First-principles data

AgNiTi4 (#123) by DFT (r2SCAN) => average volume per atom 16 A^3/atom
WMoTaC3 (P-6), on the lattice of WMoCrC3 by DFT-PBEsol => frequency of the lowest Γ-point optical mode (negative values denote imaginary frequencies) 189.1 cm-1
Pt3SnS4Se2Te2 (#1) by r2SCAN+D3(BJ) => enthalpy of formation -0.5 eV atom⁻¹
Sn3PbCl8 (Cm) by DFT-PBEsol => enthalpy of formation -1.1 eV atom⁻¹
AlInPAs (#160), (0001) plane strained biaxially by +0.5% by DFT (r2SCAN) => cell length a 4.116 Å, lattice constant c 19.97 Å, volumetric mass density 4.212 g cm⁻³, mean nearest-neighbour (NN) spacing 2.437 Å, shortest In–neighbor distance in the first coordination shell 2.539 Å, longest In bond length in the first coordination shell 2.642 Å
Zr2TiS3Se3 (#156) by r2SCAN+rVV10 => cell length a 3.656 Å, lattice constant c 17.94 Å, volumetric mass density 4.504 g cm⁻³, mean nearest-neighbour (NN) spacing 2.562 Å
Sr2AsCl (#166), +3% biaxial strain in (0001), no Poisson relaxation by DFT (r2SCAN) => static εr 17
ZrSrP2O8 (#12) by r2SCAN+D3(BJ) (remark: doubtful) => hole conductivity effective mass (directional harmonic mean) 5.499 m_e
Sn2Sr4Si3Ge (#8) by DFT (r2SCAN) => calculated energy gap 0.0 eV
CuAu (#141) by r2SCAN+D3(BJ)-ATM => enthalpy of formation 0.0 eV atom⁻¹ [experiment: CuAu (phase not stated): formation enthalpy -4.46 kcal/mol (298.15 K)]
ordered Mg0.25Cd0.75Te (#156), under uniaxial strain of -1% in the [1-100] direction by hybrid DFT (HSE06) => frequency of the lowest Γ-point optical mode (negative values denote imaginary frequencies) 24.97 cm-1
TaNb2Mo2Rh (I4mm), at 16 GPa by DFT (r2SCAN) => relative volume change -5.964 %
Sb2SSe2 (#12) by rVV10 => electron effective mass m* 0.15 m_e
MoTe2 (#186) by r2SCAN+rVV10 => enthalpy of formation -0.3 eV atom⁻¹ [experiment: MoTe2 (P21/m): formation enthalpy -84 kJ/mol (powder, 298.15 K, quoted from O'Hare and Hope)]
Pd2Ti (#139), +3% axial strain along [100] at fixed cross-section by DFT (LDA) => frequency of the lowest Γ-point optical mode (negative values denote imaginary frequencies) 133.0 cm-1
AlGa2BAs4 (#111) by DFT (LDA) => transverse elastic wave velocity in the polycrystal 3.260 km s⁻¹, θD from the mean sound velocity 399.1 K
BaMg2Sb2O8 (R-3) by evGW@r2SCAN => calculated minimum direct band gap 5.363 eV
AlAsO4 (#65) by DFT (LDA) => calculated minimum direct band gap 1.518 eV
Al6InSb3As4 (#12), P = 4 GPa by DFT (r2SCAN) => DOS within ~0.4 eV of EF 0.315 states/eV per atom
CaSnPb3S5 (Imm2) by DFT (r2SCAN) => electron effective mass m* 0.28 m_e
ReB3 (R-3m) by BLYP => DOS within ~0.2 eV of EF 0.342 states/eV per atom
Cd2MgS3 (Imm2) by DFT-PBEsol => volumetric mass density 3.983 g cm⁻³, mean nearest-neighbour (NN) spacing 2.470 Å, cell length a 4.089 Å, lattice parameter b 12.24 Å, lattice constant c 5.754 Å, mean Mg-site bond distance (CN = 4) 2.445 Å
AuBe5-type Ni5Zr (#216) by DFT-PBEsol => average volume per atom 12 A^3/atom
CuAg (#221) by hybrid DFT (HSE06) (remark: doubtful: it includes the strain energy of another functional's geometry) => enthalpy of formation 0.1 eV atom⁻¹